compound & space group & case & functional & mean atomic volume [Å3/atom] & experiment \\
\hline
MgH2 & Pnma & - & GGA-PBEsol & 8.1 & MgH2 (P42/mnm): volume = 10.27 Å³/atom (diffraction) \\
kotulskite (PdTe) & P63/mmc & - & MACE-MPA-0 (machine-learned potential) & 22.4 & volume = 21.17 Å³/atom (diffraction) \\
SnRb2Cl4I2 & I4/mmm & - & r²SCAN & 34.7 & - \\
L12 Pd3Cr & - & (001) biaxial strain, ε = +1.6% & r²SCAN & 14.9 & - \\
ordered Ga0.625Al0.375As & Cm & at a pressure of 4 GPa & r²SCAN & 21.7 & - \\
AlFe & Pm-3m & - & GGA-PBEsol & 11.6 & volume = 12.32 Å³/atom (diffraction) \\
GaLa2Te & R-3m & - & HSE & 32.6 & - \\
Al2SiSe & I-42d & at a pressure of 4 GPa & GGA-PBEsol & 22.1 & - \\